Within PBEsol, hexagonal titanium diboride is found to have a shear modulus of elasticity of 270 GPa and an E-modulus of 606 GPa. Experiment gives it a shear modulus of 263 GPa (isotropic average) and a Young's modulus of 583.5 GPa (single crystal, 300 K, rectangular parallelepiped resonance).

Sc3Ti3N5 (space group C2/m, No. 12) was studied in PBEsol, where its bulk modulus equals 207 GPa.

GaGe2Si15Te2 (space group Cmc21, No. 36) was studied in HSE06, where its calculated band-gap energy equals 0.4 eV.

Within HSE06, Ho3PON4 (space group I4/mcm, No. 140) (remark: 4f levels left out) is found to have a calculated E_g^dir of 2.98 eV.

Na3PbNb4O12 (space group Im-3, No. 204) was studied in r2SCAN, where its net magnetic moment μ equals 0.0 μB/atom.

Within HSE06, Mg3Si4O10F2 (space group Cc, No. 9) is found to have a calculated band-gap energy of 7.5 eV.

BiVO4 (space group P213) was studied in r2SCAN, where its cell volume per atom equals 14 Å^3/atom. Experiment gives BiVO4 (Pbcn) a volume of 13.51 Å³/atom (diffraction).

Within HSE06, LiGdHg7Zn7Se8S8 (space group Cm) is found to have a calculated E_g^dir of 1.34 eV.

Within r2SCAN+rVV10, the (121) surface of LaScSe3 (space group Pnma) is found to have a valence band maximum below the vacuum level of 5.9 eV.

Pa4HfV4Si3O28 (space group R3) was studied in r2SCAN, where its ρ equals 4.07 g/cc, its E_hull (compound itself excluded from the hull) equals 60 meV/atom and its cohesive energy equals 6.74 eV per atom.

Within HSE06, Zn3(BO3)2 (space group P-1) is found to have a cell volume per atom of 12 Å^3/atom. Measurements on Zn3(BO3)2 (Cc) find a volume of 11.16 Å³/atom (diffraction).

FeSi14H12 (space group P3, No. 143) was studied in r2SCAN, where its formation energy equals 0.1 eV per atom.

Within r2SCAN, YbBe2N2 (space group I4/mcm, No. 140) is found to have a net magnetic moment μ of 0.0 μB/atom.

Within G0W0@r2SCAN, with the vacuum from r2SCAN, La2HfO5(210) surface (space group Pnma, No. 62) is found to have an E_vac − E_VBM (G0W0, lowest-energy surface) of 7.25 eV and a one-shot GW electron affinity at the most stable facet of 1.15 eV.

Within r2SCAN+rVV10, Cu9Sn8Bi3 (space group R-3m, No. 166) is found to have a calculated band-gap energy of 0.0 eV.

Within r2SCAN, Nb3Cu2Ag2 (space group Fmmm, No. 69) is found to have a ρ of 9.16 g/cc, an E_hull (compound itself excluded from the hull) of 74 meV/atom, a cohesive energy of 4.61 eV per atom and a DOS(E_F) of 0.53 per eV per atom.

CuMgBeAlS4 (space group Pc, No. 7) was studied in r2SCAN, where its m*_DOS,e equals 0.71 m₀, its hole density-of-states effective mass equals 8.91 m₀, its closest approach in energy of the next band to the lowest conduction band in the vicinity of the CBM equals 0.19 eV, its minimum directional electron effective mass equals 0.33 m₀, its heaviest principal electron mass equals 0.78 m₀ and its energy separation to the next conduction band at the CBM equals 0.26 eV.

A neutral Nb monovacancy in Ti4NbOs (space group C2/m, No. 12) (Nb-rich) was studied in r2SCAN, where its defect formation energy equals 3.0 eV.

Within r2SCAN+rVV10, the (111) face of potassium pertechnetate (KTcO4) (space group Pbcn, No. 60) is found to have a surface energy σ of 0.3 J/m2.

Within r2SCAN, W2SiB2(104) surface (space group Pmmn, No. 59) is found to have an E_vac − E_F of 4.7 eV.

YAu2 (space group I4/mmm, No. 139) (face: (0 0 1)) was studied in r2SCAN, where its minimum surface energy among terminations of the (001) plane equals 1.34 J/m2 and its work function of the most stable (001) termination equals 4.66 eV.

C15 SrIr2 was studied in r2SCAN, where its ρ equals 13.73 g/cc, its E_hull (compound itself excluded from the hull) equals 52 meV/atom, its cohesive energy equals 5.67 eV per atom and its DOS(E_F) equals 0.63 per eV per atom.

Within r2SCAN, BaTi6Ta3C6O6 (space group C2/m, No. 12) is found to have a bulk modulus of 156 GPa.

CsKHf4Sb4ON (space group P4/mmm, No. 123) was studied in r2SCAN, where its net magnetic moment μ equals 0.0 μB/atom.